DFT results

Within r²SCAN, ClCsO₃ [Pnma] (ε_biax = +2.4% in the (001) plane) is found to have a volume of 22 Å³/atom. Experimentally, unstrained ClCsO3 (R3m) has a volume of 19.67 Å³/atom (298 K, diffraction).
O₂Si [C2/c] (uniaxial strain ∥ [001]: +0.8%) was studied in BKS (force field) (remark: doubtful: it relaxed to a cell whose proportions differ from the given one's by over 8%), where its volume equals 13 Å³/atom. Measurements on unstrained O2Si (C2/c) find a volume of 17.22 Å³/atom (diffraction).
Within LDA, the vanadium platinum silicide V₆PtSi [Pm-3] (remark: doubtful: it includes the strain energy of another functional's geometry) is found to have a formation energy of -0.4 eV/atom.
O₄SiTi [Cmmm] was studied in PBE, where its calculated smallest direct gap equals 1.029 eV.
Within mBJ, CuPt-ordered InGaP2 [R3m] (+0.75% biaxial strain in the (0001) plane) is found to have a mean electron effective mass of 0.14 m_e. In the lab, InGaP2 (partially ordered, R3m) shows an electron mass of 0.08 m_e (film, from linear shift of interface free-electron to acceptor line in GaAs/InGaP2 heterostructure, magneto-photoluminescence).
Within r²SCAN, C [Fd-3m] is found to have a volume of 6 Å³/atom. In the lab, it shows a volume of 5.67 Å³/atom (313 K, diffraction).
Within PBE, the bismuth iron aluminum oxide Bi₂FeAlO₆ [R3] (+3% axial strain along [0001] at fixed cross-section) is found to have a largest spin moment on one atom of 3.704 μB, an energy relative to the unstrained cell of 4.330 meV/atom and a uniaxial stress, positive in tension of 4.109 GPa.
Within PBEsol, the indium nitride InN [F-43m] is found to have a formation energy of 0.0 eV/atom. In experiments on InN (wurtzite, P63mc), the formation enthalpy is -4.6 kcal/mol, or -0.0997 eV/atom (298 K).
Within PBE+D3(BJ), SSeSn [C2/m] (uniaxial strain ∥ [010]: +1%) is found to have a longest distance from S to its first shell of neighbours of 2.622 Å and a mean transverse strain of -0.312 %.
Within r2SCAN+rVV10, the tin iodide SnI₂ [R-3m] is found to have a volume of 41 Å³/atom.
Within PBE, high-temperature clinoenstatite (MgO₃Si) [C2/c] (ε_biax = -1.5% in the (001) plane) is found to have an energy relative to the unstrained cell of 3.122 meV/atom and a mean in-plane stress, positive in tension of -2.801 GPa.
H₂Mg₂O₅Si [Imm2] was studied in MACE-MPA-0 (machine-learned potential) (remark: without LO-TO splitting), where its highest zone-center phonon frequency equals 3595 cm-1.
Cd₄S₂SeTe [Cm] (ε_biax = -3% in the (001) plane) was studied in MS2, where its mean electron effective mass equals 0.11 m_e.
Within PET-OMat-S (machine-learned potential), BC₂Nb [P6₃mc] is found to have a volume of 11 Å³/atom.
Within LAK, SrAl2TiO6 [I-42m] (remark: doubtful: it includes the strain energy of another functional's geometry) is found to have a formation energy of -3.1 eV/atom.
Within revTPSS, intermetallic Mn₂Co₃Pd₃ [P-4m2] is found to have a net magnetic moment of 1.7 μB/atom.
LiNbO3 [P4mm] was studied in PBEsol, where its volume equals 12 Å³/atom. Experiment gives LiNbO3 (R3c) a volume of 10.62 Å³/atom (293 K, diffraction).
Within PET-MAD-S 1.6+D3(BJ) (machine-learned potential), trigonal Se [P3₂21] (remark: doubtful: it relaxed to a cell whose proportions differ from the given one's by over 8%) is found to have a lowest optical phonon at the zone centre (negative if imaginary) of 94.31 cm⁻¹.
Bi₂Sb₄Te₉ [P-3m1] (ε_biax = -3% in the (0001) plane) was studied in HSE06, where its calculated smallest direct gap equals 0.646 eV.
Br₅Cl₅Cs₂Sn₄ [Cm] (uniaxial strain ∥ [100]: -2.4%) was studied in HSE06@PBE, where its calculated band gap equals 3.7 eV.
Within vdW-DF-cx, B₂CCdGe [Ima2] (pressurized to 9 GPa) is found to have a calculated band gap of 0.0 eV.
the yttrium vanadium oxide YVO₃ [Imma] was studied in PBE, where its density of states within about 0.2 eV of the Fermi level equals 0.532 states/eV per atom, its spin polarisation near the Fermi level equals 99.80 % and its largest spin moment on one atom equals 1.779 μB. In experiments on YVO3 (low-temperature perovskite phase (below 75 K), Pnma), the ordered moment is 1.72 μB (single crystal, for V, neutron diffraction magnetic refinement).
CS₂Ti₂ [I4/mmm] was studied in HSE06, where its calculated band gap equals 0.0 eV.
the tantalum niobium nitride Ta₂Nb₃N₅ [P-6m2] was studied in PBE, where its volume equals 11 Å³/atom.
cubic Ag2O [Pn-3m] was studied in r2SCAN0+D4, where its calculated smallest direct gap equals 2.146 eV. When Ag2O (Pn-3m) is measured, the band gap is 1.2 eV.
Within PBE+D3(BJ), Na2H2PCl [Pm] is found to have a formation energy of -0.7 eV/atom.
Within PBE, an ultrathin sheet of BiSbSeTe₂ (remark: doubtful) is found to have an ionization energy of 5.7 eV.
Sn3GeO8 [Cmmm] (-3% uniaxial strain along [001], other dimensions held) was studied in HSE06@PBE, where its calculated smallest direct gap equals 2.784 eV.
Within r2SCAN+rVV10, face-centered cubic Co is found to have a volume of 11 Å³/atom. In the lab, Co (Fm-3m) shows a volume of 11.13 Å³/atom (diffraction).
Within PBEsol, Ge₂HfO₈Zr [Amm2] is found to have a volume of 10 Å³/atom.
the yttrium rhenium iron silicide YReFe₂Si₂ [Cmmm] (lattice fixed to that of YReRu₂Si₂) was studied in WC, where its calculated band gap equals 0.0 eV.
rutile NiF2 [P42/mnm] was studied in PBEsol, where its bulk modulus equals 126 GPa. As measured, NiF2 (P42/mnm) has a bulk modulus of 119.7 GPa (single crystal, Voigt-Reuss-Hill average of measured single-crystal constants).